Computed values

SevenNet-l3i5 (machine-learned potential) predicts that nickelous oxide (NiO) (R3̄m) (uniaxial [112̄0] strain of -2.25%) has a volume per atom of 9 Å³ per atom. As measured, unstrained NiO (Fm-3m) has a volume of 9.11 Å³/atom (diffraction).
r2SCAN gives AlRh (I4₁/amd) a volume per atom of 14 Å³ per atom.